BaMn2P2 (I4/mmm, no. 139) | PBE+D3 | lattice constant a: 3.758 Å | lattice constant c: 12.659 Å [measured: a = 4.037, c = 13.061 Å (diffraction)]
beta-Bi2Mo2O9 | DFT-r2SCAN | lattice constant a: 11.875 Å | lattice constant b: 10.834 Å | lattice constant c: 16.846 Å | cell angle β: 134.59 degrees
K4Nb2S11 (Pca21, no. 29) | r2SCAN-L | formation energy: -1.05 eV/atom
vysotskite (PdS) (P42/m) | revTPSS | computed band gap: 0.05 eV [measured: band gap = 1.6 eV]
C15 HoIr2 | r2SCAN+D3 | formation energy: -0.91 eV/atom
(NH4)6Sb4(SO4)3F12 (P3) | r2SCAN0 | lattice constant a: 16.979 Å | lattice constant c: 7.479 Å [measured: a = 17.104, c = 7.543 Å (trigonal, single crystal, 298 K, X-ray diffraction)]
B1 lead(II) telluride | OFR2 (remark: without LO-TO splitting) | highest zone-center phonon: 39 cm-1 [measured: highest zone-centre phonon = 31.69 cm⁻¹ (300 K, zone-centre TO phonon)]
cadmium(II) oxide (Fm-3m, no. 225) | DFT-HSE06 | electronic permittivity: 5.20 [measured: electronic permittivity = 5.3 (cubic)]